Calculated properties

1. SiGe (P63/mmc, #194): PBE mean density of states in a window of roughly ±0.2 eV centred on E_F 0.368 states/eV per atom, ⟨v_F⟩ 11.32 10⁵ m/s, G_VRH 25.52 GPa, polycrystalline Young's modulus (Hill) 68.39 GPa, relative energy vs. the Pm polymorph 316.9 meV/atom, ν_VRH 0.340
2. MoNI (P-6m2), at 1.5 GPa: LDA mean density of states in a window of roughly ±0.2 eV centred on E_F 0.414 states/eV per atom
3. CoAuSi2 (Pmn21, #31): revTPSS mean density of states in a window of roughly ±0.2 eV centred on E_F 0.373 states/eV per atom
4. BaHfGe2Cl (Cc, #9), uniaxial [100] strain of +2.4%, laterally clamped: r2SCAN mean density of states in a window of roughly ±0.2 eV centred on E_F 0.318 states/eV per atom, strain-induced change in total energy 2.721 meV/atom, uniaxial tensile stress (negative in compression) 1.517 GPa
5. YNbSe2Te2 (P-6m2, #187), at 2 GPa: LDA (VWN) mean density of states in a window of roughly ±0.2 eV centred on E_F 0.964 states/eV per atom
6. Cu3Al (P-3m1, #164), at 2 GPa: PBE mean density of states in a window of roughly ±0.2 eV centred on E_F 0.279 states/eV per atom, ⟨v_F⟩ 7.574 10⁵ m/s
7. ZrVN2 (P-3m1, #164): PBE mean density of states in a window of roughly ±0.2 eV centred on E_F 0.556 states/eV per atom, ⟨v_F⟩ 2.971 10⁵ m/s, near-E_F spin polarization 26.96 %, maximum atom-resolved spin moment 0.926 Bohr magnetons
8. FeSb2 (I4/mcm): PBE mean density of states in a window of roughly ±0.2 eV centred on E_F 0.814 states/eV per atom, maximum atom-resolved spin moment 1.732 Bohr magnetons
9. GaAsS2Se2 (Pm): PBEsol mean density of states in a window of roughly ±0.2 eV centred on E_F 0.503 states/eV per atom
10. TiMoSi (F-43m): WC mean density of states in a window of roughly ±0.2 eV centred on E_F 0.861 states/eV per atom, ⟨v_F⟩ 2.237 10⁵ m/s
11. AuGaOSe (Pmm2, #25), at 2 GPa: LDA mean density of states in a window of roughly ±0.2 eV centred on E_F 0.405 states/eV per atom
12. KBiRu2O6 (Imm2, #44), -3% uniaxial strain parallel to [001]: PBEsol mean density of states in a window of roughly ±0.2 eV centred on E_F 0.584 states/eV per atom, near-E_F spin polarization -11.29 %, maximum atom-resolved spin moment 1.051 Bohr magnetons, strain-induced change in total energy 5.187 meV/atom, uniaxial tensile stress (negative in compression) -4.298 GPa
13. WVS4 (P-6m2, #187): PBE+D3(BJ) mean density of states in a window of roughly ±0.2 eV centred on E_F 0.308 states/eV per atom, near-E_F spin polarization -37.02 %, maximum atom-resolved spin moment 0.691 Bohr magnetons
14. LiFe2CuO6 (R32): AM05 (remark: not the ground state; doubtful) mean density of states in a window of roughly ±0.2 eV centred on E_F 0.565 states/eV per atom, near-E_F spin polarization -2.98 %
15. Hf2CoPtSi4 (Pm, #6), biaxially strained by +4.5% in the (001) plane: r2SCAN mean density of states in a window of roughly ±0.2 eV centred on E_F 0.412 states/eV per atom
16. rocksalt TaC: r2SCAN mean density of states in a window of roughly ±0.2 eV centred on E_F 0.313 states/eV per atom, ⟨v_F⟩ 9.571 10⁵ m/s
17. Mn3FeGe4 (R3, #146): PBEsol mean density of states in a window of roughly ±0.2 eV centred on E_F 0.552 states/eV per atom, near-E_F spin polarization -51.49 %, maximum atom-resolved spin moment 2.089 Bohr magnetons
18. AgInBi2 (Immm, #71), biaxially strained by +1% in the (001) plane: MS2 mean density of states in a window of roughly ±0.2 eV centred on E_F 0.500 states/eV per atom, ⟨v_F⟩ 8.465 10⁵ m/s
19. 3R-TaS2: r²SCAN+D3(BJ) mean density of states in a window of roughly ±0.2 eV centred on E_F 0.746 states/eV per atom, ⟨v_F⟩ 2.698 10⁵ m/s
20. fcc Co: PBE+D2 mean density of states in a window of roughly ±0.2 eV centred on E_F 1.117 states/eV per atom, ⟨v_F⟩ 3.888 10⁵ m/s, near-E_F spin polarization -73.51 %, maximum atom-resolved spin moment 1.737 Bohr magnetons; vs experiment: Co (cubic close-packed (fcc), nanocrystalline, Fm-3m): ordered moment 1.8 μB (film, 21.6 nm, for Co, 300 K, SQUID magnetometry)
21. Ni4SnSi3 (R3, #146): PBE mean density of states in a window of roughly ±0.2 eV centred on E_F 0.451 states/eV per atom
22. S-phase MgCuAl2, [100], [010] shear strain component = +0.75%: PBEsol mean density of states in a window of roughly ±0.2 eV centred on E_F 0.275 states/eV per atom
23. Zn5Ga (P-6m2, #187): r2SCAN (remark: doubtful: the k-mesh, or the interpolation on it, may be too coarse) mean density of states in a window of roughly ±0.2 eV centred on E_F 0.239 states/eV per atom
24. K2TaBiO6 (P4mm, #99), lattice parameters set to K2TaNbO6 values: PBE (remark: doubtful) mean density of states in a window of roughly ±0.2 eV centred on E_F 0.110 states/eV per atom
25. Mo2Re2ZnAl (Cm, #8), biaxially strained by +3.6% in the (100) plane: revPBE mean density of states in a window of roughly ±0.2 eV centred on E_F 0.624 states/eV per atom
26. YCl (Pm-3m): r²SCAN+rVV10 mean density of states in a window of roughly ±0.2 eV centred on E_F 0.330 states/eV per atom, ⟨v_F⟩ 8.912 10⁵ m/s, relative energy vs. the R-3m polymorph 513.6 meV/atom
27. InGaNAs (R3m, #160): PBEsol mean density of states in a window of roughly ±0.2 eV centred on E_F 0.104 states/eV per atom
28. Ca2Hg3Ge (R-3m), +3% uniaxial strain along [11-20]: PBEsol mean density of states in a window of roughly ±0.2 eV centred on E_F 0.479 states/eV per atom, strain-induced change in total energy 3.420 meV/atom, uniaxial tensile stress (negative in compression) 1.437 GPa
29. Ge2Ga2Te5 (R3m, #160): r²SCAN+rVV10 mean density of states in a window of roughly ±0.2 eV centred on E_F 0.263 states/eV per atom
30. WC-type MoN (P-6m2, #187): PBEsol mean density of states in a window of roughly ±0.2 eV centred on E_F 0.535 states/eV per atom, ⟨v_F⟩ 6.340 10⁵ m/s, E − E(NiAs-type) 91.41 meV/atom
31. HfSeTe (P3m1, #156): LDA mean density of states in a window of roughly ±0.2 eV centred on E_F 0.233 states/eV per atom, ⟨v_F⟩ 4.282 10⁵ m/s
32. AuNiSn2 (P-6m2, #187), biaxially strained by -3.6% in the (0001) plane: LDA mean density of states in a window of roughly ±0.2 eV centred on E_F 0.392 states/eV per atom